Computed values

| crystal | space group | system | theory | remark | V/N [Å^3/atom] | lab value |
|---|---|---|---|---|---|---|
| LaAuCdCu | F-43m | at 2 GPa | SevenNet-l3i5 (machine-learned potential) | - | 21.6 | - |
| monoclinic Pt2 S1 Se3 | P2₁/m | - | GFN1-xTB (tight binding) | doubtful: it relaxed to a cell whose proportions differ from the given one's by over 8% | 19.2 | - |
| antifluorite Rb₂Se | Fm3̄m | - | r2SCAN | - | 43.5 | volume = 42.97 Å³/atom (diffraction) |
| cubic Hf3N4 | I-43d | -1% biaxial strain in the (111) plane | PBE | - | 10.7 | unstrained Hf3N4 (I-43d): volume = 10.75 Å³/atom (diffraction) |
| orthorhombic Fe3 La1 O7 Sr1 | Cmm2 | - | PBE+U | - | 15.2 | - |
| orthorhombic Al1 As1 P1 Tl1 | Pmm2 | - | PBE | - | 26.1 | - |
| cubic Br1 Cu1 | Pa3̄ | - | PET-OMAD-S (machine-learned potential) | - | 19.4 | Br1 Cu1 (F-43m): volume = 23.03 Å³/atom (diffraction) |
| trigonal Ge1 Si2 | P3̄m1 | - | PBEsol | - | 20.9 | - |